Calculated properties

Calculations on MgCd₂CoO₄ [Cm] (uniaxial [001] strain of -3%) with DFT (PBEsol) yield a volume of 13.6 A^3/atom.
Calculations on hexagonal MnSb (-2% (0001) biaxial strain) with DFT (PBE) yield a net magnetic moment μ of 1.54 μB/atom. Experiment gives unstrained MnSb (NiAs type, P63/mmc) a saturation moment per atom of 1.75 μB (extrapolated to 0 K).
Calculations on Hg3ZnS2Se2 [Cm] with DFT-LDA yield a minimum optical phonon frequency ω_min at the Γ point (imaginary modes negative) of 19.59 1/cm.
Calculations on Ba₂HgZnO₄ [P4/mmm] (-2% (001) biaxial strain) with DFT (PBE) yield a ΔE vs. the undeformed cell of 7.044 meV atom⁻¹ and a half-trace of the in-plane stress tensor (compression negative) of -2.902 GPa.
With DFT (PBEsol), we obtain for a freestanding sheet of ordered InTe₀.₅Se₀.₅ (uniaxial strain ε_yy = +2%, y in-plane and ⊥ shortest lattice vector) (remark: doubtful) an electron affinity (EA) of 4.26 eV.
With r²SCAN+rVV10, we obtain for ordered Hf₀.₇₅Zr₀.₂₅O₂ [Amm2] (remark: doubtful) a directionally averaged hole effective mass (harmonic mean) of 1.157 m₀.
With SevenNet-l3i5 (machine-learned potential), we obtain for SrZrCo₄Ge₄ [C2/m] (+0.75% (010) biaxial strain) a volume of 16.0 A^3/atom.
Calculations on ZrTa₂WC₄ [Cmmm] (+2% (010) biaxial strain) with WC yield a DOS near E_F (about ±0.2 eV) of 0.315 states/eV per atom, a ΔE vs. the undeformed cell of 21.56 meV atom⁻¹ and a half-trace of the in-plane stress tensor (compression negative) of 14.76 GPa.
Calculations on In₂GaAlSb₄ [R3m] with DFT (PBEsol) yield an isotropic shear modulus μ (Hill approximation) of 23.48 GPa, a Young's modulus (Voigt–Reuss–Hill average) of 60.36 GPa, a c11 of 81.37 GPa, a c12 of 32.14 GPa, a c13 of 26.34 GPa and a c33 of 88.93 GPa.
With DFT (PBEsol), we obtain for K₂BaGeO₄ [I4̄] (at 12 GPa) a calculated E_g of 3.55 eV.
Calculations on KGaF₄ [I4̄m2] with PET-MAD-S 1.6 (machine-learned potential) yield a volume of 15.7 A^3/atom. When KGaF4 (Pnma) is measured, the volume is 14.56 Å³/atom (diffraction).
Calculations on a freestanding sheet of TiS₂ with r2SCAN meta-GGA yield an ionisation energy of 6.12 eV.
With DFT (PBEsol), we obtain for In₄PAs₂Sb [R3m] ((0001) plane strained biaxially by +3%, remaining dimensions unchanged) a mean nearest-neighbour distance of 2.665 Å, a shortest In nearest-neighbour distance of 2.581 Å and a distance from indium to the furthest atom in its first coordination sphere of 2.854 Å.
Calculations on Ge2COS [Cc] (+1.5% biaxial strain in the (001) plane) with DFT (PBE) yield a directionally averaged hole effective mass (harmonic mean) of 1.616 m₀, a ΔE vs. the undeformed cell of 2.609 meV atom⁻¹ and a half-trace of the in-plane stress tensor (compression negative) of 1.665 GPa.
With DFT (PBEsol), we obtain for Rb2Se3 [Cmc21] (-0.75% uniaxial strain along [010]) a distance from rubidium to the furthest atom in its first coordination sphere of 3.921 Å and an average strain perpendicular to the loading direction of 0.221 %.
With DFT-LDA, we obtain for vacancy-ordered double perovskite Cs₂TeCl₆ a m_e* of 0.68 m₀.
Calculations on Si6Ge3CSn2 [Cm] (-0.75% biaxial strain in the (001) plane) with DFT (PBEsol) yield a calculated E_g of 0.00 eV.
With DFT (PBEsol), we obtain for PtPdSi₂ [Pmn2₁] a DOS near E_F (about ±0.2 eV) of 0.254 states/eV per atom.
Calculations on Pb₃Ge₃WO₁₂ [R3] (-2% (0001) biaxial strain) with DFT (PBE) yield a calculated E_g (direct) of 3.631 eV.
With PBE+D3(BJ), we obtain for MoTiS₄ [P3̄m1] (-1.5% (0001) biaxial strain) a (0001) out-of-plane strain of 0.517 %.
Calculations on HfZr₂TiO₈ [I4̄2m] with r2SCAN meta-GGA yield a minimum optical phonon frequency ω_min at the Γ point (imaginary modes negative) of 105.2 1/cm.
With DFT (PBE), we obtain for ordered Sn₀.₅Si₀.₅O₂ [Pmn2₁] (+1% (001) biaxial strain) a m_e* of 0.27 m₀.
Calculations on a sheet of PbPSe3 with BLYP yield an enthalpy of formation of -0.36 eV per atom.
Calculations on L12 TiAl3 [Pm-3m] with MACE-MPA-0 (machine-learned potential) yield a K_0 of 115 GPa. Experiment gives TiAl3 (I4/mmm) a bulk modulus of 97 GPa (ultrasonic pulse echo).
With DFT (PBE), we obtain for fluorite HfH₂ [Fm3̄m] a ρ of 11.41 g/cc, a mean nearest-neighbour distance of 2.043 Å, a lattice constant a of 4.719 Å and a mean Hf-site bond distance (CN = 8) of 2.043 Å. As measured, HfH2 (I4/mmm) has a density of 11.4 g/cm³.
With DFT (PBE), we obtain for cubic ScF₃ a Poisson's ratio ν_H in the Hill approximation of 0.300, a longitudinal sound speed in the polycrystalline material of 7.672 km/s, an isotropic aggregate V_S of 4.103 km/s and a Debye temperature from elastic wave velocities of 533.6 K.
With PET-MAD-S 1.6 (machine-learned potential), we obtain for ordered InP₀.₂As₀.₈ [R3m] an isotropic shear modulus μ (Hill approximation) of 24.64 GPa, a Young's modulus (Voigt–Reuss–Hill average) of 64.65 GPa, a Poisson's ratio ν_H in the Hill approximation of 0.312, a Vickers hardness predicted by an empirical model of 3.720 GPa, a longitudinal sound speed in the polycrystalline material of 4.088 km/s and an isotropic aggregate V_S of 2.137 km/s.
With PET-OMat-S (machine-learned potential), we obtain for Nb₂VN₃ [C2/m] (+3% (001) biaxial strain) a ΔE vs. the undeformed cell of 29.49 meV atom⁻¹ and a half-trace of the in-plane stress tensor (compression negative) of 14.75 GPa.
With PBE+D3(BJ), we obtain for TlGaSSe [P6̄m2] a ρ of 6.151 g/cc, a mean nearest-neighbour distance of 2.535 Å, a lattice constant a of 3.884 Å, a unit-cell parameter c of 15.92 Å and a mean Tl-site bond distance (CN = 4) of 2.655 Å.
With DFT (PBEsol), we obtain for GeHfO4 [Cmmm] a m_e* of 0.33 m₀.
With PET-OMat-S (machine-learned potential), we obtain for Ti2CoCu [P4/mmm] a minimum optical phonon frequency ω_min at the Γ point (imaginary modes negative) of 104.2 1/cm.
With DFT (PBEsol), we obtain for Pb₂FeNbO₆ [Pmm2] (collinear AFM, moments changing sign from one (010) plane to the next) a ρ of 8.704 g/cc and a mean nearest-neighbour distance of 2.054 Å. Measurements on PbNb0.5Fe0.5O3 (alloy, rhombohedral perovskite, R3m) find a density of 8.47 g/cm³ (ceramic, 298 K, X-ray density, X-ray diffraction).